Crystal	Symmetry	Case	Theory	Result	experiment
zincblende gallium phosphide	F$\bar{4}$3m, No. 216	(110) facet, 9.7 Å thick film	HSE06@PBE	VBM depth below vacuum 5.77 eV	ionisation energy = 6.01 eV ((110) face)
ScIn$_{3}$Al$_{2}$N$_{6}$	Cm, No. 8	-	PBEsol	volume per atom 13.5 A^3/atom	-